Simulation summary

At the PET-MAD-S 1.6+D3(BJ) (machine-learned potential) level, SrSnV2O8 in P-3m1 (remark: without LO-TO splitting) shows an ω_max(Γ) of 970 cm^-1.

At the B3PW91 level, AlFS in Amm2 shows a theoretical band gap of 4.41 eV.

According to GGA-PBEsol, Al2N2TaTi3 in P-6m2 (remark: doubtful) has a configurational energy (P3m1 ordering taken as zero) of 4.886 meV atom⁻¹.

At the HSEsol level, InN2STi4 in P-6m2 shows a theoretical band gap of 0.00 eV.

At the N12 level, Nb4Pd3PtSi8 in I-42m shows a DOS near EF (about ±0.4 eV) of 0.530 states/eV per atom.

At the r²SCAN level, Pd8CuAuIn6 in I4/mmm shows a DOS near EF (about ±0.4 eV) of 0.330 states/eV per atom.

According to PET-MAD-S 1.6 (machine-learned potential), Ag3Ga3Ge2Pt in P-62m has an elastic constant C11 of 89.92 GPa, an elastic constant C12 of 102.7 GPa, an elastic constant C13 of 73.32 GPa, an elastic constant C33 of 66.42 GPa and an elastic constant C44 of -2.83 GPa.

At the GGA-PBEsol level, MoNiTi3V3 in R-3 shows a volume per atom of 14.1 A^3/atom.

At the GGA-PBEsol level, AuH6LiRb2 in I4/mmm shows a CBM effective mass of 0.67 mₑ.

According to rev-vdW-DF2, copper gallium ditelluride (CuGaTe2) in Pm (+1.6% biaxial strain in (001), no Poisson relaxation) has a DOS near EF (about ±0.2 eV) of 0.060 states/eV per atom, a strain energy of 3.436 meV atom⁻¹ and an average in-plane stress (tensile positive) of 1.320 GPa.

According to DD-RSH-CAM, LiRbTe2Zn in I-4m2 (using the KLiZnTe2 cell parameters) has a theoretical direct gap Eg,dir of 2.984 eV.

At the SevenNet-l3i5+D3(BJ) (machine-learned potential) level, C8H20AuF6N4P in C2/m (pressurized to 2 GPa) shows a volume per atom of 8.5 A^3/atom. Measurements on C8H20AuF6N4P (C2/m) at ambient pressure find a volume of 9.40 Å³/atom (90 K, diffraction).